compound	symmetry	system	theory	remark	computed energy band gap [eV]	lab value
Ag2HgSnSe4	Pmn21	-	HSE06	-	0.5	-
orthorhombic ordered In0.4Al0.6As0.8Sb0.2	Imm2	-	mBJ	-	1.5	-
rhombohedral TiZn6(0001)	R-3m	film thickness 20.7 Å	HSE06	-	0.0	-
rhombohedral Ti2SnN	R3m	-	HSE12s	-	0.0	-
hexagonal ordered TaW0.5Mo0.5P2	P-6m2	-	HISS	-	0.0	-
tetragonal BaCuBi(110)	I41md	film thickness 6.6 Å	PBEsol	-	0.5	-
monoclinic Mn3IrRhSe8	Cm	-	HISS	not the ground state	0.0	-
tetragonal SrCrNiP2	I-4m2	-	PBEsol+DMFT	-	0.0	-
La6Co2N	C2/m	(110) surface, 7.5 Å film	HSE06	-	0.0	-
trigonal ordered Rb0.5K0.5ZnP(11-20)	P-3m1	film thickness 8.1 Å	HSE06	-	2.0	-
orthorhombic RbAuSe(100)	Cmcm	film thickness 10.1 Å	HSE06	-	2.5	-
monoclinic AuSn4Sb(110)	C2/c	film thickness 11.4 Å	HSE06	-	0.0	-
monoclinic ordered SnS0.4Se1.6	C2/m	2D form, 2-layer stack	HSE06+D3	-	1.6	bulk SnS0.4Se1.6 (alloy, P-3m1): optical gap = 1.41 eV (300 K, piezoreflectance)
cubic K2NaCrH6(110)	Fm-3m	film thickness 8.5 Å	HSE06	-	3.7	-
orthorhombic ordered LaHf0.5Zr0.5Pt	Ibam	-	HSE06	-	0.0	-
Hg3SSe2	Cc	(010) surface, 19.3 Å film	HSEsol	-	0.6	-
tetragonal TiPd8(001)	I4/mmm	film thickness 7.7 Å	MS-PBEl	-	0.0	-
hexagonal Ta2PtAl3	P63/mmc	-	HSE06	-	0.0	-
monoclinic ordered In0.4Al0.6P0.2As0.8(010)	Cm	film thickness 6.1 Å	HSE06	-	1.0	-
triclinic ordered AgBTe0.25S0.25Se1.5	P1	-	M08-HX	-	4.5	-
tetragonal SrPd4Bi2	P42/mnm	-	r2SCAN	-	0.0	-
Ca2ScO3	-	(001)-oriented film, t_film ≈ 10 Å, surface ∥ parent {110}_cubic	HSE06	-	0.0	-
GdAgSi	P-62m	(10-10) surface, 18.1 Å film	HSE06	-	0.0	-
SrCaSn	-	(110)-oriented film, about 11 Å thick, with lead in place of the outermost calcium	N12-SX	-	0.2	-